Calculated properties

## ZrSiN2O in Cc, monoclinic
LDA results
heat of formation: -2.1 eV/atom

## intermetallic Rh2InSn in P4/mmm, tetragonal
LDA results
heat of formation: -0.4 eV/atom

## Sb3Ga2N4As in R3m, rhombohedral, at the lattice parameters of In3Ga2N4As
HSE06 results
remark: doubtful
near-Fermi-level density of states (DOS, window half-width ≈ 0.2 eV): 0.162 states/eV per atom

## BaSi2 in P6/mmm
PET-OMAD-S (machine-learned potential) results
atomic volume: 24 Å3/atom
measured: volume = 26.87 Å³/atom (diffraction)